compound; symmetry; observed; method; result
Ca4AsCl5; C2/m; -; HSE; calculated minimum direct energy gap 2.59 eV
TlAsS3; Immm; -; HSE; calculated minimum direct energy gap 2.01 eV
PbAs2O6; P-31m; -; HSE; calculated minimum direct energy gap 4.22 eV
KSiHS; P2_1/m; -; r²SCAN+rVV10; calculated minimum direct energy gap 1.41 eV
BeSiAsI; P-3m1; -; HSE06+D3; "calculated minimum direct energy gap 1.75 eV; volumetric mass density 4.33 g/cc; formation energy ΔE_cp relative to the most competing phases 330 meV per atom"
chalcopyrite CuGaS2; I-42d; band gap = 2.33 eV, density = 4.4 g/cm³ (gallite); HSE06+D3; "calculated minimum direct energy gap 2.34 eV; volumetric mass density 4.51 g/cc; formation energy ΔE_cp relative to the most competing phases -100 meV per atom"
PbCl2-type BaBrCl; Pnma; -; HSE; calculated minimum direct energy gap 5.61 eV
ZrNCl; R-3m; smallest direct gap = 3.4 eV (at an unstated temperature, by optical absorption); HSE06+D3; "calculated minimum direct energy gap 3.19 eV; volumetric mass density 4.68 g/cc; formation energy ΔE_cp relative to the most competing phases -171 meV per atom"